Computed values

Within PBE+D3(BJ), Mo3 Nb1 S8 (#187) (remark: doubtful) is found to have a density of states within about 0.4 eV of the Fermi level of 0.188 states/eV per atom.

HfZrTi2O8 (Pmm2) (+1.5% shear strain between [001] and [010]) was studied in PBEsol, where its energy relative to the unstrained cell equals 0.226 meV/atom and its shear stress equals 0.414 GPa.

Within rev-vdW-DF2, B1 N2 Sc1 (#35) is found to have a density of 2.623 g/cm³, a mean distance to the nearest neighbour of 1.602 Å, a lattice constant a of 2.831 Å, a lattice constant b of 6.786 Å, a lattice constant c of 5.522 Å and a mean distance from the Sc site to its 3 nearest neighbours of 1.980 Å.

Ga3AlP2As2 (I212121) was studied in HSE06@PBE, where its calculated band gap equals 1.89 eV.

Within PBE0, ordered YSc0.5Al0.5N2 (#166) is found to have a calculated band gap of 1.84 eV.

Within PET-OMAD-S (machine-learned potential), Au3 Cd1 Pb1 (#156) (-0.5% uniaxial strain along [11-20]) is found to have a volume of 21.5 Å³/atom.

Within LDA, cubic SrHfO3 (remark: without LO-TO splitting) is found to have a top optical phonon of 622 cm-1.

Within SevenNet-l3i5 (machine-learned potential), a 2D sheet of Se2 Ta1 is found to have a mean in-plane Young's modulus of the sheet of 55.65 N/m.

Au3 Cu5 In8 (#164) was studied in vdW-DF-cx, where its density of states within about 0.4 eV of the Fermi level equals 0.406 states/eV per atom.

ordered Mg0.25Cd0.75S0.5Se0.5 (#8) was studied in PET-OMAD-S (machine-learned potential), where its energy of formation equals -0.76 eV/atom.

Within r2SCAN+D3(BJ), ordered CaCl1.5Br0.5 (#156) is found to have a volume of 28.6 Å³/atom.

Within LDA, CuAu-I ordered In0.5Ga0.5As (-0.8% biaxial strain in the (001) plane) is found to have a lowest optical phonon at the zone centre (negative if imaginary) of 55.33 cm⁻¹.

Hf3 Ir1 (#194) (at 5 GPa) was studied in optB88-vdW, where its density of states within about 0.2 eV of the Fermi level equals 1.085 states/eV per atom.

Within PBEsol, AlPO4 (I-4) (-0.75% biaxial strain in the (001) plane) is found to have a mean electron mass of 0.56 m_e.

Within GFN1-xTB (tight binding), C1 Si1 (#194) is found to have an energy relative to the R3m structure of 851.0 meV/atom.

In the lab, BN (F-43m) shows a volume of 5.91 Å³/atom (diffraction). w-BN (#186) was studied in PET-OMat-S (machine-learned potential), where its volume equals 6.0 Å³/atom.

Within SCAN, Ta2NbVO10 (Pm) is found to have a hole mass (harmonic mean over directions) of 2.425 m_e.

N3 Ru1 Ta2 (#174) was studied in MACE-MPA-0 (machine-learned potential), where its volume equals 11.0 Å³/atom.

Within LDA, a sheet of InTe (-1% biaxial strain in its plane) is found to have an ionization energy of 5.65 eV.

Within PBE, Ta2TiC3 (Immm) is found to have a calculated band gap of 0.00 eV.

Within PET-MAD-S 1.6 (machine-learned potential), Ga1 O3 Sc1 (#146) is found to have a bulk modulus of 170 GPa.

Hg2 I1 P1 (#160) (-2.4% uniaxial strain along [11-20]) was studied in PBE+D3(BJ), where its calculated band gap equals 0.00 eV.

ordered Mg0.5Zn0.5O (#187) (-0.75% biaxial strain in the (10-10) plane) was studied in r2SCAN+D3(BJ), where its mean electron mass equals 0.28 m_e.

Li2TaNbO6 (R3) (+1.6% biaxial strain in the (0001) plane) was studied in PET-MAD-S 1.6 (machine-learned potential), where its volume equals 10.7 Å³/atom.